Simulation summary

formula & space group & case & theory & remark & result & expt. \\
\hline
CuBC4N4 & P-43m & - & RS-DDH & - & theoretical widest gap near the Fermi level 6.183 eV; theoretical gap between filled and empty levels 6.183 eV & - \\
RhBiS & P213 & Ni substituting for Rh, 12.5% Ni & hybrid DFT (HSE06) & - & theoretical widest gap near the Fermi level 0.415 eV; theoretical gap between filled and empty levels 0.000 eV & - \\
A-site-ordered spinel CuInCr$_4$S$_8$ & - & Cl dopant on a S site (next to 3 Cr and 1 In), substitution level 1/16 & B3PW91 & doubtful: the moment doesn't fit the electron count, so bands are partly filled on this k-mesh & theoretical widest gap near the Fermi level 1.027 eV; theoretical gap between filled and empty levels 0.000 eV; net spin moment of the cell 24.5 μB; largest spin moment on one atom 3.183 μB & - \\
HfPt$_2$S$_2$Se$_4$ & No. 156 & neutral S vacancy defect (next to 3 Hf), 36-atom simulation cell & revM06 & doubtful & theoretical widest gap near the Fermi level 1.314 eV; theoretical gap between filled and empty levels 1.314 eV & - \\
ordered AgInS$_{1.5}$Te$_{0.5}$ & No. 5 & - & mBJ & - & theoretical widest gap near the Fermi level 1.383 eV; theoretical gap between filled and empty levels 1.383 eV & - \\
CuN$_3$C$_3$H$_4$Cl & No. 2 & neutral native C interstitial, 24-atom simulation cell & PBEsol+SOC & - & theoretical widest gap near the Fermi level 1.510 eV; theoretical gap between filled and empty levels 0.572 eV & - \\
chalcopyrite CdSiAs$_2$ & No. 122 & Fe dopant on a Si site, Fe doping level: 10% & DFT (r2SCAN) & - & theoretical widest gap near the Fermi level 0.406 eV; theoretical gap between filled and empty levels 0.000 eV & undoped CdSiAs2 (chalcopyrite, I-42d): band gap 1.55 eV (298 K, direct) \\
GaBP2 & Pmc21 & neutral B vacancy, 32-atom cell & hybrid DFT (HSE06) & - & theoretical widest gap near the Fermi level 0.477 eV; theoretical gap between filled and empty levels 0.000 eV & - \\
TaVO$_5$ & No. 26 & neutral O vacancy defect (site 2 of 5), 28-atom simulation cell & DFT (r2SCAN) & - & theoretical widest gap near the Fermi level 1.104 eV; theoretical gap between filled and empty levels 0.000 eV & - \\
ordered LiNbSe$_{1.5}$S$_{0.5}$ & No. 156 & - & hybrid DFT (HSE06) & - & theoretical widest gap near the Fermi level 1.022 eV; theoretical gap between filled and empty levels 1.022 eV & - \\
Na3POS3 & Cmc21 & - & AM05 & - & theoretical widest gap near the Fermi level 2.953 eV; theoretical gap between filled and empty levels 2.953 eV & - \\
KBiO$_2$ & No. 15 & Pb dopant on a Bi site, substitution level 1/8 & hybrid DFT (HSE06) & - & theoretical widest gap near the Fermi level 1.676 eV; theoretical gap between filled and empty levels 0.927 eV; net spin moment of the cell 1 μB; largest spin moment on one atom 0.183 μB & - \\
BaSrZnAs$_2$ & No. 36 & - & r2SCAN+D4 & - & theoretical widest gap near the Fermi level 0.846 eV; theoretical gap between filled and empty levels 0.846 eV & - \\
ordered In$_{0.2}$Al$_{0.8}$P$_{0.2}$Sb$_{0.8}$ & No. 82 & Se dopant on a Sb site, substitution level 1/12 & DFT (r2SCAN) & - & theoretical widest gap near the Fermi level 1.500 eV; theoretical gap between filled and empty levels 0.000 eV & - \\
Ga3N2P & I-4m2 & - & hybrid DFT (HSE06) & - & theoretical widest gap near the Fermi level 0.776 eV; theoretical gap between filled and empty levels 0.776 eV & - \\
LiTlSe2 & I-42d & Cd substituting for Tl, 1 in 8 & TPSS & - & theoretical widest gap near the Fermi level 1.021 eV; theoretical gap between filled and empty levels 0.000 eV & - \\
Hf2Pt2InSb & Fdd2 & neutral In vacancy, 24-atom cell & rSCAN & - & theoretical widest gap near the Fermi level 0.612 eV; theoretical gap between filled and empty levels 0.000 eV & - \\
SiSSe & P-1 & Cl substituting for S, 1 in 12 & HSE06+D3(BJ) & - & theoretical widest gap near the Fermi level 1.830 eV; theoretical gap between filled and empty levels 1.830 eV; net spin moment of the cell 1 μB; largest spin moment on one atom 0.270 μB & - \\
rutile SnO2 & P42/mnm & Zn substituting for Sn, 1 in 8 & LDA+U & doubtful: a missing or small moment may come from starting with too little spin, or none & theoretical widest gap near the Fermi level 1.093 eV; theoretical gap between filled and empty levels 0.000 eV & undoped SnO2 (P42/mnm): optical gap 3.63 eV (powder, diffuse reflectance) \\
HfH$_2$Se$_2$ & No. 2 & - & DFT (r2SCAN) & - & theoretical widest gap near the Fermi level 1.015 eV; theoretical gap between filled and empty levels 1.015 eV & - \\
PtS & No. 84 & - & hybrid DFT (HSE06) & - & theoretical widest gap near the Fermi level 1.254 eV; theoretical gap between filled and empty levels 1.254 eV & PtS (P42/mmc): optical gap 0.8 eV (300 K, direct) \\
BaCeN$_2$ & No. 194 & neutral native N interstitial, 32-atom simulation cell & hybrid DFT (HSE06) & - & theoretical widest gap near the Fermi level 0.420 eV; theoretical gap between filled and empty levels 0.000 eV; net spin moment of the cell 1 μB; largest spin moment on one atom 0.153 μB & - \\
MoSSe & No. 156 & I dopant on a Se site (site 3 of 3), substitution level 1/12 & DFT-LDA & - & theoretical widest gap near the Fermi level 0.269 eV; theoretical gap between filled and empty levels 0.000 eV & MoSSe (Janus 1H monolayer, P3m1): optical gap 1.75 eV (monolayer, 77 K, photoluminescence) \\
Ga3NAs2 & C2221 & Ge substituting for Ga (next to 2 N), 1 in 12 & r2SCAN+rVV10+SOC & doubtful: the cell isn't fully relaxed & theoretical widest gap near the Fermi level 0.351 eV; theoretical gap between filled and empty levels 0.000 eV & - \\